Computed values

trigonal gallium aluminum arsenide (Ga3AlAs4) (P3m1), uniaxial strain ε = +1.5% along [0001] | DFT (PBEsol) | length of lattice vector a: 4.001 Å | c-axis lattice parameter: 13.40 Å | density ρ: 4.790 g/cm³ | mean distance to the closest neighbouring atom: 2.464 Å | shortest center-to-vertex distance in the Al coordination polyhedron: 2.460 Å | maximum distance from Al to its first-shell neighbors: 2.493 Å
trigonal vanadium tantalum niobium nitride (VTa2NbN4) (P3m1), external pressure of 4.5 GPa | DFT (r2SCAN) | length of lattice vector a: 3.095 Å | c-axis lattice parameter: 11.73 Å | density ρ: 9.582 g/cm³ | mean distance to the closest neighbouring atom: 1.926 Å | shortest center-to-vertex distance in the Nb coordination polyhedron: 1.973 Å | maximum distance from Nb to its first-shell neighbors: 2.107 Å
cubic zirconium ruthenium nitride (Zr4Ru2N) (Fd-3m) | DFT (PBEsol) | length of lattice vector a: 12.26 Å | density ρ: 8.372 g/cm³ | mean distance to the closest neighbouring atom: 2.454 Å | shortest center-to-vertex distance in the Ru coordination polyhedron: 2.679 Å | maximum distance from Ru to its first-shell neighbors: 3.188 Å; vs experiment: a = 12.3 Å (powder, X-ray diffraction)
orthorhombic tridymite (silicon(IV) oxide) (C2221) | DFT (PBE) | length of lattice vector a: 5.051 Å | lattice constant b: 8.921 Å | c-axis lattice parameter: 8.392 Å | density ρ: 2.111 g/cm³ | mean distance to the closest neighbouring atom: 1.620 Å | minimum distance from Si to any other atom: 1.616 Å; vs experiment: a = 5.034, b = 8.755, c = 8.212 Å (diffraction, on the paper's own axes), density 2.26 g/cm³ (α-tridymite)
ScB3N4 (Imm2), at 3 GPa | rev-vdW-DF2 | length of lattice vector a: 2.636 Å | lattice constant b: 9.662 Å | c-axis lattice parameter: 5.289 Å | density ρ: 3.289 g/cm³ | mean distance to the closest neighbouring atom: 1.527 Å | average Sc-site bond length (3 nearest neighbors): 1.899 Å
monoclinic Co-In compound CoIn2 (C2/c) | DFT (PBEsol) | length of lattice vector a: 5.147 Å | lattice constant b: 9.362 Å | c-axis lattice parameter: 9.139 Å | density ρ: 9.066 g/cm³ | mean distance to the closest neighbouring atom: 2.643 Å | conventional unit-cell parameter β: 106.2 degrees; vs experiment: a = 9.337, b = 5.269, c = 10.008 Å (X-ray diffraction, on the paper's own axes); CoIn2 (CuMg2 type, Fddd): density 8.68 g/cm³
double perovskite Ba2LuRuO6 | DFT (PBEsol) (remark: not the ground state) | length of lattice vector a: 8.226 Å | density ρ: 7.718 g/cm³ | mean distance to the closest neighbouring atom: 2.166 Å; vs experiment: a = 8.272 Å (diffraction)
EuIr2In9 (P6/mmm) | PBE+U | length of lattice vector a: 9.023 Å | c-axis lattice parameter: 4.273 Å
hexagonal cesium rubidium cobalt fluoride (CsRb2Co2F9) (P63/mmc) | PBE+U | length of lattice vector a: 6.272 Å | c-axis lattice parameter: 14.62 Å
cubic Ca-Pb compound CaPb3 (Pm-3m) | DFT (PBEsol) | length of lattice vector a: 4.866 Å | density ρ: 9.534 g/cm³ | mean distance to the closest neighbouring atom: 3.441 Å; vs experiment: a = 4.89 Å (L1_2)
tetragonal copper manganese antimonide (CuMnSb) (I-4m2) | DFT (PBEsol) | length of lattice vector a: 4.240 Å | c-axis lattice parameter: 5.950 Å | density ρ: 7.460 g/cm³ | mean distance to the closest neighbouring atom: 2.590 Å
hexagonal tungsten molybdenum sulfide (WMo3S8) (P-6m2), uniaxial strain ε = +1.5% along [11-20] | PBE+D3(BJ) | length of lattice vector a: 3.153 Å | c-axis lattice parameter: 24.12 Å | density ρ: 5.769 g/cm³ | mean distance to the closest neighbouring atom: 2.397 Å | shortest center-to-vertex distance in the W coordination polyhedron: 2.402 Å | maximum distance from W to its first-shell neighbors: 2.414 Å